Computed values

HSE run on La3Al2Se7 in P3 finished: calculated energy band gap = 1.98 eV
an optimally tuned hybrid with spin-orbit coupling run on BaSrAlTaO6 in F-43m finished: calculated energy band gap = 5.85 eV
HSE run on Mg30HgZnSe31 in Cm finished: calculated energy band gap = 2.37 eV
an optimally tuned hybrid with spin-orbit coupling run on ThTaN3 in Pnma finished: calculated energy band gap = 1.18 eV
r2SCAN+rVV10 run on KSrSc2Zn8 in P6/mmm finished: calculated energy band gap = 0.00 eV
HSE run on Ag2CuAsO4 in P1 finished: calculated energy band gap = 1.10 eV
HSE run on IrSb3 in Im-3 finished: calculated energy band gap = 0.73 eV
DD-RSH-CAM with spin-orbit coupling run on Ba3SbBO3 in P6_3/mmc finished: calculated energy band gap = 2.79 eV
HSE run on BaO in Cmcm finished: calculated energy band gap = 3.91 eV [measured: BaO (NaCl structure, Fm-3m): band gap 3.98 eV (2 K, direct, at X)]
DD-RSH-CAM with spin-orbit coupling run on monazite-type bismuth phosphate finished: calculated energy band gap = 5.84 eV [measured: optical gap 3.8 eV (from a Tauc plot for an indirect gap, at an unstated temperature, by diffuse reflectance, on a powder)]
r2SCAN+rVV10 run on GeSeS in I2_12_12_1 finished: calculated energy band gap = 2.08 eV
HSE run on BaSr2SiO5 in I4/mcm finished: calculated energy band gap = 5.43 eV
r2SCAN+U run on ordered W0.5Mo0.5O3 in Pnma finished: calculated energy band gap = 1.75 eV
HSE run on La3BiTe3 in P2_13 finished: calculated energy band gap = 0.99 eV
r²SCAN run on Ni4ZnGe3 in R3 finished: calculated energy band gap = 0.00 eV
TASK run on ordered Ga0.5Al1.5O3 in Ia-3 finished: calculated energy band gap = 6.33 eV [measured: Ga0.5Al1.5O3 (alloy, R-3c): band gap 7.88 eV (film, XPS energy-loss onset)]
r2SCANh run on In14Ga13SbP28 in R3, spin polarization neglected finished: calculated energy band gap = 1.01 eV
HSE run on Cs3ThRu4Si2P2 in P4/nmm finished: calculated energy band gap = 0.00 eV
r²SCAN run on Pd37Se30 in Pm-3m finished: calculated energy band gap = 0.00 eV
r2SCAN+U run on Cs8Mo3O12(AsO4) in P1 finished: calculated energy band gap = 0.94 eV
evGW0 run on Zn8Ge3SiO16 in P-4m2 finished: calculated energy band gap = 4.65 eV
HSE run on LiSrLa3ZnSb2O12 in Pc finished: calculated energy band gap = 5.02 eV
DD-r2SCANH with spin-orbit coupling run on SrCu2O2 in I4_1/amd finished: calculated energy band gap = 3.53 eV [measured: band gap 3.2 eV (p-type)]
HSE run on Ba4ThHf3O12 in P4/mnc finished: calculated energy band gap = 5.33 eV